DFT results

tetragonal Pd-Ni compound PdNi$_4$(1 0 1) (space group I4/mmm, No. 139) (film 10.1 angstroms in thickness) was studied in r²SCAN, where its average DOS within approximately ±0.2 eV of the Fermi level equals 0.899 states/eV per atom, its spin polarisation near the Fermi level equals -66.63 % and its maximum atom-resolved spin moment equals 1.031 μ_B.
Within HSE, orthorhombic Y-Pt-Ga compound YPtGa$_4$(1 1 0) (space group Cmcm, No. 63) (film 8.1 angstroms in thickness) is found to have an average DOS within approximately ±0.2 eV of the Fermi level of 0.383 states/eV per atom.
When AgCNS (C2/c) is measured, the band gap is 3.4 eV (powder, nanostructure, diffuse reflectance). Within GGA-PBEsol, monoclinic AgCNS is found to have a computed widest band gap in the vicinity of the Fermi level of 2.216 eV and a computed energy separation between the highest filled and lowest empty states of 2.216 eV.
Zn-site Cu in trigonal sodium lithium zinc oxide (NaLiZnO$_2$) (space group P3m1, No. 156) (1 of 9 replaced) was studied in HSE, where its computed energy separation between the highest filled and lowest empty states equals 2.841 eV, its total spin moment per cell equals 1 μ_B and its maximum atom-resolved spin moment equals 0.714 μ_B.
Within HSE, monoclinic Pd-Au-Al compound Pd$_2$Au$_8$Al(1 0 0) (space group C2/m, No. 12) (film 6.9 angstroms in thickness) is found to have a workfunction of 4.95 eV.
Within HSE, the (010) surface of Fe2GeO5 (space group Cmcm) (9.8 Å film) (remark: doubtful: it includes the strain energy of another functional's geometry) is found to have a surface energy γ of 1.07 J/m^2.
MnSn4Te5 (space group I4) was studied in PET-OMat-S (machine-learned potential) (remark: not the ground state), where its lowest Γ-point phonon frequency excluding acoustic modes (imaginary reported as negative) equals 40.57 cm-1.
Within GGA-PBEsol, Ag4PdSn (space group C2) (remark: doubtful) is found to have a mixing energy relative to Pd$_5$Sn and Ag$_5$Sn in the R32 structure of -15.68 meV per atom.
Within GGA-PBEsol, the (11-20) surface of PbSn2S3 (space group P-3m1) (6.1 Å film) is found to have a workfunction of 4.05 eV.
Si-site Ir in C54 titanium disilicide (space group Fddd, No. 70) (1 of 24 replaced) was studied in r²SCAN, where its a equals 4.791 Å, its length of lattice vector b equals 8.212 Å, its c lattice constant equals 8.573 Å, its mean dopant–neighbour distance over the 10 closest atoms equals 2.658 Å and its per-atom volume change ΔV/V$_0$ equals 0.677 %.
When MgTiO3 (R-3) is measured, a = 5.054, c = 13.898 Å (geikielite, ilmenite type, 299 K, X-ray diffraction). Within HSE, ilmenite-type magnesium metatitanate is found to have an a of 5.043 Å and a c lattice constant of 13.87 Å.
monoclinic Ca-Au-Sn compound CaAu$_3$Sn$_3$(1 1 0) (space group P2$_1$/m, No. 11) (film 8.0 angstroms in thickness) was studied in rMS-RPBEl (remark: doubtful: it includes the strain energy of another functional's geometry), where its surface energy γ equals 0.52 J/m^2.